Simulation summary

Experiment gives unstrained Li2O (Fm-3m) a volume of 8.22 Å³/atom (diffraction). PET-OMAD-S (machine-learned potential) predicts that antifluorite dilithium oxide ((001) biaxial strain, ε = -3%) has a V/N of 7.6 Å3/atom.
Experimentally, unstrained AlSb (F-43m) has a volume of 28.86 Å³/atom (diffraction). SCAN predicts that B3 aluminium antimonide (under uniaxial strain of +3% in the [001] direction) has a V/N of 29.7 Å3/atom.
Measurements on Rh (Fm-3m) find a volume of 13.75 Å³/atom (diffraction). SCAN predicts that Rh (space group Fm-3m) has a V/N of 13.5 Å3/atom.
DFT (PBEsol) predicts that tetragonal aluminum indium antimonide AlInSb2 (space group P-4m2, #115) has a V/N of 31.8 Å3/atom.
Measurements on LuAuGe (P63mc) find a volume of 19.68 Å³/atom (diffraction). PET-OMAD-S (machine-learned potential) predicts that LuAuGe (space group P63mc) has a V/N of 19.5 Å3/atom.
Experimentally, unstrained NaInSe2 (R-3m) has a volume of 23.79 Å³/atom (diffraction). DFT (PBEsol) predicts that rhombohedral sodium indium selenide NaInSe2 (space group R-3m, #166) ((0001) biaxial strain, ε = +3.6%) has a V/N of 24.8 Å3/atom.
When Li2CuP (P63/mmc) is measured, the volume is 13.67 Å³/atom (150 K, diffraction). DFT (PBEsol) gives Li2CuP (space group P63/mmc) a V/N of 13.1 Å3/atom.
rev-vdW-DF2 predicts that trigonal scandium silver selenide ScAgSe2 (space group P-3m1, #164) ((0001) biaxial strain, ε = +0.75%) has a V/N of 22.0 Å3/atom.
PET-OMat-S+D3(BJ) (machine-learned potential) gives YInN2 (space group R-3m) a V/N of 13.5 Å3/atom.
When unstrained NaRhO2 (R-3m) is measured, the volume is 10.75 Å³/atom (diffraction). PET-OMat-S (machine-learned potential) predicts that O3-NaRhO2 (space group R-3m, #166) ((11-20) biaxial strain, ε = +3%) has a V/N of 11.6 Å3/atom.
PET-OMAD-S (machine-learned potential) predicts that tetragonal Li4SO (space group P4/mmm, #123) has a V/N of 11.4 Å3/atom.
r2SCAN meta-GGA gives rhombohedral hafnium niobium silicide HfNbSi2 (space group R-3m, #166) a V/N of 17.9 Å3/atom.
PET-OMat-S (machine-learned potential) predicts that GaBAs2 (space group P-4m2) has a V/N of 18.5 Å3/atom.
Experimentally, Na (Im-3m) has a volume of 39.49 Å³/atom (293 K, diffraction). DFT-LDA gives bcc elemental sodium (starting from a body-centered cubic lattice) a V/N of 33.4 Å3/atom.
r2SCAN meta-GGA predicts that InAl (space group Fd-3m) has a V/N of 21.7 Å3/atom.
PET-OMAD-S (machine-learned potential) gives trigonal Hf2TaC2N (space group P3m1, #156) a V/N of 11.5 Å3/atom.
In experiments on ZnSe (F-43m), the volume is 22.55 Å³/atom (diffraction). DFT (PBEsol) predicts that zinc-blende ZnSe (space group F-43m, #216) has a V/N of 22.3 Å3/atom.
EAM (force field) predicts that orthorhombic Ta-Mo compound TaMo3 (space group Cmmm, #65) has a V/N of 16.1 Å3/atom.
DFT (PBEsol) gives TiP (space group P63/mmc) a V/N of 15.3 Å3/atom.
In the lab, CuAlSe2 (I-42d) shows a volume of 21.54 Å³/atom (diffraction). DFT-LDA predicts that chalcopyrite copper aluminum selenide has a V/N of 20.7 Å3/atom.
In experiments on BaTiO3 (R3m), the volume is 12.83 Å³/atom (diffraction). DFT (PBEsol) predicts that rhombohedral barium metatitanate (space group R3m, #160) has a V/N of 12.7 Å3/atom.
Measurements on HgS (F-43m) find a volume of 25.05 Å³/atom (diffraction). DFT (PBE) gives beta-HgS (space group F-43m) a V/N of 27.2 Å3/atom.
MACE-MPA-0 (machine-learned potential) gives RuIr (space group P-3m1) a V/N of 14.1 Å3/atom.
In experiments on MgO (Fm-3m) at ambient pressure, the volume is 9.28 Å³/atom (77 K, diffraction). PBE+D3(BJ) predicts that rock-salt magnesium monoxide (under an applied pressure of 9 GPa) has a V/N of 8.8 Å3/atom.
DFT (PBE) predicts that In3PSb2 (space group Imm2) has a V/N of 33.3 Å3/atom.
When SiC (F-43m) is measured, the volume is 10.35 Å³/atom (diffraction). DFT (PBE) predicts that 3C-carborundum (space group F-43m, #216) has a V/N of 10.5 Å3/atom.
DFT (PBEsol) predicts that rhombohedral sodium azide has a V/N of 14.6 Å3/atom.
Measurements on unstrained Ti (P63/mmc) find a volume of 17.66 Å³/atom (diffraction). spline MEAM (force field) gives α-titanium (space group P6_3/mmc, #194) ((0001) biaxial strain, ε = -3.6%) a V/N of 16.7 Å3/atom.
revTPSS predicts that tetragonal gallium aluminum nitride GaAl2N3 (space group I4/mmm, #139) has a V/N of 8.7 Å3/atom.
As measured, LaCu2 (P6/mmm) at ambient pressure has a volume of 20.81 Å³/atom (diffraction). DFT (PBEsol) predicts that hexagonal La-Cu compound LaCu2 (space group P6/mmm, #191) (under an applied pressure of 5 GPa) has a V/N of 18.6 Å3/atom.
Experimentally, unstrained MoP (P-6m2) has a volume of 14.35 Å³/atom (diffraction). AM05 predicts that hexagonal molybdenum monophosphide (space group P-6m2, #187) (under uniaxial strain of +1.6% in the [0001] direction) has a V/N of 14.1 Å3/atom.
Experimentally, unstrained CdSe (P63mc) has a volume of 28.05 Å³/atom (diffraction). DFT (PBEsol) gives zinc-blende cadmium(II) selenide ((001) biaxial strain, ε = +1%) a V/N of 28.3 Å3/atom.